{"compound": "cristobalite silica", "space_group": "P41212, no. 92", "measured": "SiO2 (phase not stated): band gap 9.0 eV (indirect)", "method": "LAK", "theoretical largest energy gap near the Fermi level [eV]": 6.102, "theoretical HOMO-LUMO gap [eV]": 6.102}
{"compound": "lanthanum platinum oxide La2Pt2O7", "space_group": "Fd-3m, no. 227", "method": "PBEsol", "theoretical largest energy gap near the Fermi level [eV]": 0.868, "theoretical HOMO-LUMO gap [eV]": 0.868}
{"compound": "SnHf2GeO8", "space_group": "Immm, no. 71", "system": "Ta_Hf defect, on 1 of 6 sublattice sites", "method": "mBJ", "theoretical largest energy gap near the Fermi level [eV]": 3.628, "theoretical HOMO-LUMO gap [eV]": 0.000}
{"compound": "ordered Ga0.625Al0.375N", "space_group": "P3m1, no. 156", "system": "Va_Ga[0] defect (site 5 of 5), 48-atom supercell", "method": "PBEsol", "theoretical largest energy gap near the Fermi level [eV]": 1.643, "theoretical HOMO-LUMO gap [eV]": 0.194}
{"compound": "rock-salt zinc oxide", "space_group": "Fm-3m, no. 225", "system": "Va_Zn[0] defect, 54-atom supercell", "measured": "undoped ZnO (P63mc): band gap 3.44 eV", "method": "HSE06+D3(BJ)-ATM", "theoretical largest energy gap near the Fermi level [eV]": 2.721, "theoretical HOMO-LUMO gap [eV]": 0.000, "largest local spin magnetic moment μ_spin [μB]": 0.151}
{"compound": "CaF2", "space_group": "Fm-3m", "system": "neutral F vacancy, 24-atom cell", "measured": "undoped CaF2 (Fm-3m): band gap 12.6 eV", "method": "PBEsol", "theoretical largest energy gap near the Fermi level [eV]": 5.404, "theoretical HOMO-LUMO gap [eV]": 0.693}
{"compound": "Sn2GeSi3N8", "space_group": "Pm", "system": "Bi substituting for Si (site 3 of 3), 1 in 6", "method": "PBE+D3", "theoretical largest energy gap near the Fermi level [eV]": 0.334, "theoretical HOMO-LUMO gap [eV]": 0.000}
{"compound": "anti-La2O3-type Mg3Sb2", "measured": "band gap 0.82 eV (α, 298 K)", "method": "rev-vdW-DF2", "theoretical largest energy gap near the Fermi level [eV]": 0.245, "theoretical HOMO-LUMO gap [eV]": 0.245}
{"compound": "ordered Ge1.5Si1.5N4", "space_group": "Pm, no. 6", "system": "Si_N[0] defect (site 8 of 8), 28-atom supercell", "method": "WC", "theoretical largest energy gap near the Fermi level [eV]": 2.177, "theoretical HOMO-LUMO gap [eV]": 0.000}
{"compound": "phenacite-type germanium nitride", "system": "Va_N[0] defect (site 1 of 2), 28-atom supercell", "method": "optB86b-vdW", "theoretical largest energy gap near the Fermi level [eV]": 0.367, "theoretical HOMO-LUMO gap [eV]": 0.000}
{"compound": "AlBN2", "space_group": "Pmc21", "system": "Zn substituting for B, 1 in 16", "method": "BLYP", "theoretical largest energy gap near the Fermi level [eV]": 4.441, "theoretical HOMO-LUMO gap [eV]": 0.000}
{"compound": "ordered Cd0.75Zn0.25S", "space_group": "P3m1, no. 156", "system": "Cd_Zn[0] defect, 32-atom supercell", "method": "HSE06@PBE", "theoretical largest energy gap near the Fermi level [eV]": 2.245, "theoretical HOMO-LUMO gap [eV]": 2.245}
{"compound": "MgCd3Se2Te2", "space_group": "Pm", "method": "PBE0", "theoretical largest energy gap near the Fermi level [eV]": 2.236, "theoretical HOMO-LUMO gap [eV]": 2.236}
{"compound": "ordered CdS0.75Se0.25", "space_group": "P3m1, no. 156", "method": "PBE+D3", "theoretical largest energy gap near the Fermi level [eV]": 0.808, "theoretical HOMO-LUMO gap [eV]": 0.808}
{"compound": "scandium indium aluminum nitride Sc2InAl2N5", "space_group": "R-3m, no. 166", "system": "Zr_Sc defect, 25% Zr substitution", "method": "AM05", "theoretical largest energy gap near the Fermi level [eV]": 0.319, "theoretical HOMO-LUMO gap [eV]": 0.000}
{"compound": "hafnium titanium tin oxide Hf2TiSnO8", "space_group": "Immm, no. 71", "method": "mBJ", "theoretical largest energy gap near the Fermi level [eV]": 3.295, "theoretical HOMO-LUMO gap [eV]": 3.295}
{"compound": "SnGe2N4", "space_group": "P21/m, no. 11", "system": "Va_Ge[0] defect (site 1 of 2), 28-atom supercell", "method": "r2SCAN+rVV10", "theoretical largest energy gap near the Fermi level [eV]": 0.416, "theoretical HOMO-LUMO gap [eV]": 0.416}
{"compound": "ordered GaP0.5As0.5", "space_group": "C2, no. 5", "system": "C_P defect (site 3 of 3), on 1 of 9 sublattice sites", "measured": "undoped GaP0.5As0.5 (alloy, F-43m): band gap 2.05 eV", "method": "r2SCAN", "theoretical largest energy gap near the Fermi level [eV]": 1.181, "theoretical HOMO-LUMO gap [eV]": 0.000}
{"compound": "TiSiC2", "space_group": "P3m1, no. 156", "system": "Ti_Si[0] defect (site 1 of 2), 32-atom supercell", "method": "PBE", "theoretical largest energy gap near the Fermi level [eV]": 1.038, "theoretical HOMO-LUMO gap [eV]": 1.038}
{"compound": "cesium platinum selenide CsPt2Se3", "space_group": "R-3m, no. 166", "method": "LDA", "theoretical largest energy gap near the Fermi level [eV]": 0.918, "theoretical HOMO-LUMO gap [eV]": 0.918}
{"compound": "GeBi4Te7", "space_group": "P-3m1, no. 164", "measured": "band gap 0.22 eV (0 K, intrinsic conductivity against temperature)", "method": "LDA", "theoretical largest energy gap near the Fermi level [eV]": 0.336, "theoretical HOMO-LUMO gap [eV]": 0.336}
{"compound": "PbF2 (lead fluoride)", "space_group": "R-3m, no. 166", "system": "Va_Pb[0] defect, -3% biaxial strain in the (111) plane, 24-atom supercell", "measured": "undoped PbF2 (CaF2 type, Fm-3m): band gap 5.0 eV (approximate)", "method": "PBE", "theoretical largest energy gap near the Fermi level [eV]": 2.934, "theoretical HOMO-LUMO gap [eV]": 0.970}
{"compound": "ScZnAlO4", "space_group": "R3m", "system": "neutral Al vacancy, 28-atom cell", "method": "PBE0", "theoretical largest energy gap near the Fermi level [eV]": 4.022, "theoretical HOMO-LUMO gap [eV]": 0.823, "total spin moment ms of the cell [μB]": 3, "largest local spin magnetic moment μ_spin [μB]": 0.456}
{"compound": "AlN (aluminum nitride)", "system": "Al_i[0] defect, +1% biaxial strain in the (0001) plane, 36-atom supercell", "measured": "undoped AlN (2H wurtzite, P63mc): band gap 6.3 eV (direct)", "method": "r2SCAN+D3(BJ)", "theoretical largest energy gap near the Fermi level [eV]": 2.048, "theoretical HOMO-LUMO gap [eV]": 0.158}